## Al₄CoLa in No. 51, neutral Al monovacancy (next to 2 Co), 24-atom cell
GGA-PBEsol results
density of states within about 0.4 eV of the Fermi level: 0.397 states/eV per atom

## α-NaFeO2-type HfN₂Sr
GGA-PBEsol results
lattice constant a: 3.317 Å
lattice constant c: 17.59 Å
expt.: a = 3.345, c = 17.678 Å (powder X-ray diffraction)

## MgCdTe2 in R3m, (11-20) surface, 9.3 Å film
LAK results
ionization energy: 5.82 eV

## InGaPAs in Cm
GGA-PBEsol results
lattice constant a: 13.44 Å
lattice constant b: 4.066 Å
lattice constant c: 7.090 Å
density: 5.053 g/cm³
mean distance to the nearest neighbour: 2.433 Å
β of the conventional cell: 99.80 °